DFT results

At the PBEsol level, MoZnN2 (P6_3mc, no. 186) (compare: mixture) shows a PBEsol equilibrium volume of 10.35 A^3/atom and an E_f (PBEsol) of -0.440 eV atom⁻¹.
At the r2SCAN+rVV10 level, SrGe2 (P-3m1) shows an incompressibility of 54 GPa.
According to r2SCAN, ZnCu15La16Sb32 (I-42m, no. 121) has an atomic volume of 25.2 A^3/atom.
At the r2SCAN level, the (010) surface of PrFeSi2 (Cmcm) shows an adsorption energy E_ads of H at the r2SCAN level of -0.39 eV, an adsorption energy E_ads of N at the r2SCAN level of -0.68 eV and a r2SCAN-calculated ΔΔE_ads(H − N) of 0.29 eV.
According to an optimally tuned hybrid (PBE-based, with a spin-orbit correction), CaGa2O4 (P21/c) has a calculated smallest vertical gap minus fundamental gap at the optimally tuned hybrid level of 0.00 eV.
At the r2SCAN level, the N interstitial (N_{i}) in PtBaSi2 (Pmmn, no. 59) shows a binding energy of an extra nitrogen atom to the host lattice of 0.33 eV, an excess volume of the cell with one added N atom over the pristine cell of 15.4 Å^3 and a M_tot(host cell + one N atom) − M_tot(host cell) of 0.00 Bohr magnetons.
At the r2SCAN+rVV10 level, the (001) surface plane of PtBa2Sb2 (C2/m, no. 12) shows a surface energy γ of 0.52 J/m^2.
At the r2SCAN level, the (001) surface plane of Al2MnCr2Mo (P4mm, no. 99) shows a r2SCAN energy change on adsorption of CH4 without dissociation of -0.06 eV.
At the r2SCAN+U level, Mn15PbO4F24 (Cm, no. 8) shows an elastic shear modulus of 34 GPa and a Young modulus of 93 GPa.
According to LDA, G-phase Ni16Ti6Ge7 has an incompressibility of 215 GPa.
According to r2SCAN+rVV10, In2AuCuTe2Se2 (C2, no. 5) has a net magnetic moment μ of 0.00 μB/atom.
According to r2SCAN, the (011) surface plane of Ga16Ag15NaSe24S8 (P1, no. 1) (remark: perhaps lowered by a distortion) has a surface energy γ of 0.51 J/m^2.
At the HSE06 level, wurtzite indium mononitride (P6_3mc, no. 186) shows a calculated smallest direct gap of 0.71 eV, a calculated E_g (with SOC) of 0.71 eV, a volumetric mass density of 6.92 g/cm^3 and a formation energy ΔE_cp relative to the most competing phases of 74 meV atom⁻¹. Experiment gives it a band gap of 0.7 eV (wurtzite, 298 K, approximate), a band gap of 0.7 eV (photoluminescence) and a density of 6.88 g/cm³ (hexagonal, 298 K).
At the r2SCAN level, the P interstitial (P_{i}) in strontium zincate (SrZnO2) (Pnma, no. 62) shows a binding energy of an extra phosphorus atom to the host lattice of -2.57 eV, an excess volume of the cell with one added P atom over the pristine cell of 22.4 Å^3 and a M_tot(host cell + one P atom) − M_tot(host cell) of 1 Bohr magnetons.
At the r2SCAN level, the (001) surface plane of Sn2Au3Ca (Pnma, no. 62) shows a surface energy γ of 0.63 J/m^2.
At the r2SCAN+rVV10 level, Zr6MnLi2Cl15 (I4/mmm, no. 139) shows an atomic volume of 22.8 A^3/atom.
At the r2SCAN level, the (100) surface of NaGaO2 (Pna21) shows an IP of 5.14 eV.
At the r2SCAN level, the (0001) surface of SrLa4Si3O13 (P-3) (remark: may be polar) shows a surface energy γ of 1.53 J/m^2.
At the PBEsol level, the (111) surface plane of Zr2N (P4_2/mnm, no. 136) shows a surface energy γ of 2.16 J/m^2.
According to r2SCAN+rVV10, the (001) surface plane of AlCa3N3 (P2_1/c, no. 14) has a surface energy γ of 1.24 J/m^2.
According to HSE06, Ag4TeS5 (P1) has a calculated VBM–CBM gap of 0.49 eV.
According to r2SCAN+rVV10, BeHg3Te4 (I-42m, no. 121) has an incompressibility of 47 GPa.
According to HSE06, langasite-type NbFe3Sr3Si2O14 has an atomic volume of 13.4 A^3/atom.
According to r2SCAN+rVV10, Sn5La (Immm, no. 71) has an atomic volume of 27.9 A^3/atom.
According to HSE06, BeCa2P2 (Cmc2_1, no. 36) has an E_form of -1.05 eV atom⁻¹.
According to r2SCAN+rVV10, Sn4Ca3SrO12 (Pm, no. 6) has an E_form of -2.57 eV atom⁻¹.
According to r2SCAN, the (110) surface plane of TaHf7O16 (P1, no. 1) has a surface energy γ of 1.39 J/m^2.
At the r2SCAN level, RhRu (P-6m2, no. 187) shows a volumetric mass density of 12.46 g/cm^3, a formation energy ΔE_cp relative to the most competing phases of 40 meV atom⁻¹, an E_coh per atom of 5.84 eV atom⁻¹ and a D(E_F) of 1.05 per eV per atom.
According to r2SCAN, PrScS3 (Pnma) (remark: 4f moments left out) has a net magnetic moment μ of 0.00 μB/atom.
At the r2SCAN level, IrCo2 (Cm, no. 8) shows an elastic shear modulus of 121 GPa and a Young modulus of 314 GPa.
According to r2SCAN+rVV10, the (010) surface plane of TiZr2N3 (Immm, no. 71) has a surface energy γ of 1.77 J/m^2.
According to r2SCAN, the (100) surface plane of ZnPb15Te16 (Im-3m, no. 229) (remark: may be polar) has a surface energy γ of 0.25 J/m^2.